In2AsP (space group P4/mmm) (1 + 1 superlattice) was studied in PBEsol, where its E_f equals -0.03 eV/atom. Within vdW-DF3-opt1, CuPt-type PtAg is found to have an E_f of -0.05 eV/atom. Within HSE06, HfSc2Cu (space group #123) (remark: doubtful: it includes the strain energy of another functional's geometry) is found to have an E_f of -0.08 eV/atom. Within PBEsol, CaMg2Se3 (space group #164) is found to have an E_f of -1.51 eV/atom. Y2SnGe (space group #38) (1 + 1 superlattice) was studied in MACE-MPA-0 (machine-learned potential), where its E_f equals -0.81 eV/atom. Within PBEsol, Zr8FeNiCo2 (space group #89) (1 + 1 superlattice) is found to have an E_f of -0.27 eV/atom. As measured, Na2SiO3 (Cmc21) has a formation enthalpy of -1518 kJ/mol (298 K). Na2SiO3 (space group #36) was studied in MACE-MPA-0 (machine-learned potential), where its E_f equals -2.49 eV/atom. CrIr3 (space group #221) was studied in LDA, where its E_f equals -0.19 eV/atom. Within LAK, HgIn2S4 (space group I-4) (remark: doubtful: it includes the strain energy of another functional's geometry) is found to have an E_f of -0.64 eV/atom. Within HSE06, Ca2Sn4Se3S3 (space group #10) (1 + 1 superlattice) is found to have an E_f of -0.95 eV/atom. Fe2RuRhPt2 (space group #99) (2 + 2 superlattice) was studied in r²SCAN (remark: doubtful), where its E_f equals -0.10 eV/atom. Ba2ZrNbO6 (space group #51) (2 + 2 superlattice) was studied in LDA (remark: doubtful: it includes the strain energy of another functional's geometry), where its E_f equals -3.45 eV/atom. In2SeS (space group #10) (1 + 1 superlattice) was studied in RPA@r2SCAN, where its E_f equals -0.66 eV/atom. Within HSE06+D3(BJ), LiTlBr4 (space group #12) is found to have an E_f of -1.14 eV/atom. Within r²SCAN, RuNi (space group #129) is found to have an E_f of 0.14 eV/atom. ZnSnAsP (space group #81) (2 + 2 superlattice) was studied in mBEEF (remark: doubtful: it includes the strain energy of another functional's geometry), where its E_f equals -0.21 eV/atom. Within PBEsol, zircon-type ScVO4 (space group I41/amd) is found to have an E_f of -2.98 eV/atom. Within rSCAN, MgHgCd2Se4 (space group #82) (1 + 1 superlattice) is found to have an E_f of -0.80 eV/atom. Within PBEsol, LaZrP2 (space group R-3m) is found to have an E_f of -1.51 eV/atom. Sr4RhAu (space group #59) (2 + 2 superlattice) was studied in MS-B86bl (remark: doubtful: it includes the strain energy of another functional's geometry), where its E_f equals -0.26 eV/atom. As measured, PtCu3 (Pm-3m) has a formation enthalpy of -43.2 kJ/mol. Within OFR2, PtCu3 (space group #166) (remark: doubtful: it includes the strain energy of another functional's geometry) is found to have an E_f of -0.06 eV/atom. As measured, Ni3C (hexagonal, R-3c) has a formation enthalpy of 36 kJ/mol, or 0.0933 eV/atom (298 K). Ni3C (space group #167) was studied in r2SCAN+rVV10 (remark: doubtful: it includes the strain energy of another functional's geometry), where its E_f equals 0.05 eV/atom. C15 TaV2 was studied in vdW-DF3-opt1, where its E_f equals -0.10 eV/atom. Within PET-OMAD-S (machine-learned potential), BaPdRuGe2 (space group #119) is found to have an E_f of -0.57 eV/atom.